Calculated properties

crystal & space group & experiment & theory & remark & result \\
\hline
tetragonal Sr2IrAuC & #123 & - & r2SCAN & - & mean Bader charge on strontium atoms 1.44 e; mean Bader charge on iridium atoms -0.57 e; mean Bader charge on gold atoms -1.07 e; mean Bader charge on carbon atoms -1.23 e \\
rhombohedral Y4Ir2Zn & #166 & - & r2SCAN & - & spectral reflectance R(λ) at 450 nm 37 %; spectral reflectance R(λ) at 550 nm 40 %; spectral reflectance R(λ) at 633 nm 45 %; spectral reflectance R(λ) at 650 nm 46 % \\
monoclinic Rb3Tl2AgCl6 & #12 & - & r2SCAN+rVV10 shifted to the HSE06 gap & - & principal refractive index at 589 nm (axis nearly normal to the ab plane) 1.81; n(589 nm) at 3° from the a axis 1.84; refractive index at 589 nm for light polarized along b 1.84 \\
orthorhombic Mo5Cr & #65 & - & r2SCAN & - & ρλ along the worst axis 11.1 ×10⁻¹⁶ Ω m²; transport spin polarization Pt -19 % \\
tetragonal CaMnPtGe2 & #119 & - & r2SCAN & - & absolute value of the spin moment μS at the Mn site (SOC included) 3.68 μ_B \\
tetragonal BaAgSb2 & #129 & - & r2SCAN+rVV10 & - & spectral position of the reflectivity minimum 540 nm; reflectance at the dip minimum 23 % \\
CaMg2Se3 & Immm & - & r2SCAN shifted to the HSE06 gap & - & long-wavelength index of refraction 2.39; ε∞ 5.70; real refractive index (589 nm) 2.51; long-wavelength birefringence 0.009; birefringence Δn at 589 nm 0.014; Vd 15 \\
La3Zn2Ga3 & Cmcm & - & r2SCAN & - & average volume per atom 23.8 Å3/atom \\
Fe4Rh3Pt2 & C2/m & - & r2SCAN & - & average volume per atom 13.8 Å3/atom \\
orthorhombic VCr2Ga & #40 & - & r2SCAN & - & EFG Vzz (V) -1.86 ×10²¹ V/m²; (Vxx − Vyy)/Vzz at the V site 0.20; unsigned quadrupole coupling constant (QCC) of V 2.34 MHz; highest pure quadrupole resonance frequency of vanadium 0.500 MHz; EFG Vzz (Ga) 2.06 ×10²¹ V/m²; (Vxx − Vyy)/Vzz at the Ga site 0.33 \\
monoclinic Pu2Ti2O7 & #12 & - & r2SCAN+U & - & magnetic moment 0.00 μ_B/atom \\
SrPuO3 & Pnma & - & r2SCAN & - & E_above_hull 22 meV per atom; cohesive energy Ec 6.05 eV per atom; density 8.04 g/cm^3; formation energy per atom including spin-orbit coupling -3.372 eV per atom \\
rhombohedral C21H30CuF6Sb & #146 & - & r2SCAN+rVV10 & - & Cu 3d PDOS per atom integrated over occupied states 9.6; occupied Cu 3d band centre relative to the VBM -1.03 eV; C 2p PDOS per atom integrated over occupied states 2.9; occupied C 2p band centre relative to the VBM -3.68 eV; Sb 5s PDOS per atom integrated over occupied states 0.6; occupied Sb 5s band centre relative to the VBM -9.35 eV \\
orthorhombic Nd2Ni2Al & #71 & - & r2SCAN & metallic, and in good metals electrons carry most of the heat & Pugh's ratio B/G 2.93; longitudinal wave velocity 4.14 km s⁻¹; transverse sound velocity 2.00 km s⁻¹; mean acoustic wave velocity 2.25 km s⁻¹; Debye characteristic temperature 247 K; minimal lattice thermal conductivity (k_min) 0.62 W/m·K \\
TlMo6Se8 & R-3 & - & r2SCAN & metallic, and in good metals electrons carry most of the heat & Pugh's ratio B/G 2.34; longitudinal wave velocity 3.16 km s⁻¹; transverse sound velocity 1.65 km s⁻¹; mean acoustic wave velocity 1.84 km s⁻¹; Debye characteristic temperature 195 K; minimal lattice thermal conductivity (k_min) 0.45 W/m·K \\
tetragonal silicon(IV) oxide & #140 & SiO2 (P3121): volume 12.58 Å³/atom (diffraction) & r2SCAN & - & average volume per atom 18.2 Å3/atom \\
tetragonal In2Al & #140 & - & r2SCAN & - & In 5s PDOS at EF (states/eV/In atom) 0.13; In 5p PDOS at EF (states/eV/In atom) 0.29; Al 3p PDOS at EF (states/eV/Al atom) 0.25 \\
orthorhombic Nb4Mo3Rh & #47 & - & r2SCAN & - & DOS(EF) 0.65 per eV per atom \\
triclinic V6O5F19 & #1 & - & r2SCAN+U+rVV10 & - & band gap pressure coefficient -8.1 meV/GPa; computed dE_g/d ln V 0.21 eV; computed volume deformation potential of the minimum direct band gap 0.21 eV; bulk modulus (K) 25.4 GPa \\
orthorhombic silver orthovanadate & #31 & - & HSE06 & - & computed smallest direct gap 2.14 eV; computed band gap in the presence of spin-orbit coupling 2.08 eV \\
orthorhombic barium perchlorate & #70 & Ba(ClO4)2 (hexagonal): density 3.681 g/cm³ (298 K) & r2SCAN & - & E_above_hull 81 meV per atom; cohesive energy Ec 3.23 eV per atom; density 3.64 g/cm^3 \\
orthorhombic CaMg4Zn2 & #65 & - & r2SCAN & - & shear modulus of elasticity 17.8 GPa; Young's modulus of elasticity 46.8 GPa; Poisson's ratio 0.31; density 2.84 g/cm^3; bulk modulus (K) 41.9 GPa; universal elastic anisotropy index 5.8 \\
rhombohedral Zr2CO & #166 & - & r2SCAN & - & EFG Vzz (O) -0.93 ×10²¹ V/m²; (Vxx − Vyy)/Vzz at the O site 0.00; unsigned quadrupole coupling constant (QCC) of O 0.575 MHz; highest pure quadrupole resonance frequency of oxygen 0.173 MHz \\
tetragonal La2Rh4GaSi3 & #115 & - & r2SCAN & - & La 5d PDOS per atom integrated over occupied states 2.1; occupied La 5d band centre relative to EF -2.85 eV; La 4f PDOS per atom integrated over occupied states 0.2; occupied La 4f band centre relative to EF -2.05 eV; Rh 4d PDOS per atom integrated over occupied states 8.4; occupied Rh 4d band centre relative to EF -3.00 eV \\